DFT results

Cd1 S4 Te2 Zn5 (space group R3, No. 146) by PET-OMat-S (machine-learned potential) (remark: without LO-TO splitting) => ω_max(Γ) 294 cm-1
C2N2S (space group Pbca), +2% biaxial strain in the (100) plane by r2SCAN+D3(BJ) => conduction-band effective mass 1.68 mₑ
S7 Sn3 Te1 Zr1 (space group P3m1, No. 156), +1.6% [1-100] uniaxial strain by rSCAN => calculated band gap 0.0 eV
Ge2 Rh1 (space group Fm-3m, No. 225) by HSE06 => electronic DOS in a window of about ±0.2 eV centered on the Fermi energy 0.310 states/eV per atom, average band velocity magnitude at E_F 9.522 10⁵ m/s
Gd1 S4 Ta1 (space group C2/c, No. 15) by PBEsol => calculated band gap 0.2 eV
Bi4 Mg5 Sr1 (space group P-3m1, No. 164) by mTASK => conduction-band effective mass 0.29 mₑ
wurtzite cadmium oxide (space group P63mc, No. 186), +1% [11-20] uniaxial strain by AM05 => strain energy E_s 0.182 meV per atom, applied uniaxial stress (σ > 0 for tension) 0.362 GPa
FeCo2Pt (space group P4/mmm) by r2SCAN => magnetic moment 1.8 μ_B/atom
Na2FeRuSe6 (space group R-3) by r2SCAN => calculated band gap 0.0 eV
Bi1 Cr1 Te2 (space group R-3m, No. 166) by SevenNet-l3i5 (machine-learned potential) => elastic stiffness coefficient c44 1.02 GPa, frequency of the highest optical mode at Γ in the computed cell 224.0 cm-1, VRH Poisson's ratio 0.433
Ga2 Mg2 Sn3 (space group P-1, No. 2), constrained to the In2Ga2Sn3 lattice by r2SCAN => electronic DOS in a window of about ±0.2 eV centered on the Fermi energy 0.448 states/eV per atom
A15 V3Ir, (110) biaxial strain, ε = -1.2% by PBEsol => V/N 13 A^3/atom [observed: unstrained V3Ir (Pm-3n): volume 13.70 Å³/atom (diffraction)]
Ba3SrPd4Te4 (space group C2), +1.5% biaxial strain in the (010) plane, other dimensions held by revM11 => calculated lowest direct band-gap energy E_dir 4.907 eV
F1 Mg1 P1 Pb1 (space group P4/nmm, No. 129) by r2SCAN+rVV10 => conduction-band effective mass 0.53 mₑ
InBiTa2O8 (space group I-4) by r2SCAN => heat of formation -2.5 eV per atom
Al4 Ni1 Ti1 (space group F222, No. 22) by r2SCAN => lattice parameter a 4.864 Å, b-axis lattice constant 8.122 Å, cell length c 8.985 Å, density 4.014 g cm⁻³, average nearest-neighbor distance 2.635 Å
Li1 O2 Y1 (space group P4/nmm, No. 129), constrained to the LiBiO2 lattice by TPSS => median optical transition energy E_med 8.021 eV
Ca1 F4 H2 (space group Fddd, No. 70) by vdW-DF2 => directionally averaged hole effective mass (harmonic mean) 4.410 mₑ
Y2CoIr2Au (space group C2/m) by MACE-MPA-0 (machine-learned potential) => V/N 18 A^3/atom
Al2 In1 O6 Sc1 (space group P-3m1, No. 164) by PBEsol => directionally averaged hole effective mass (harmonic mean) 1.560 mₑ, Voigt–Reuss–Hill shear modulus 97.18 GPa, E_VRH 251.2 GPa, elastic stiffness coefficient c11 311.5 GPa, elastic stiffness coefficient c12 150.3 GPa
cesium hexafluoromanganate(IV) (space group P-3m1, No. 164), under biaxial strain of +2% in the (0001) plane, other dimensions fixed by HSE06 => calculated band gap 5.4 eV
Ca1 O1 Ru2 S5 (space group Cm, No. 8), +2% [100] uniaxial strain by CHGNet 0.3.0 (machine-learned potential) => V/N 17 A^3/atom
Al1 O7 Sc1 Zn4 (space group P63/mmc, No. 194) by SevenNet-0 (machine-learned potential) => V/N 12 A^3/atom
Cr5 Ga2 Ti1 (space group P-4m2, No. 115) by r2SCAN (remark: doubtful) => average nearest-neighbor distance 2.323 Å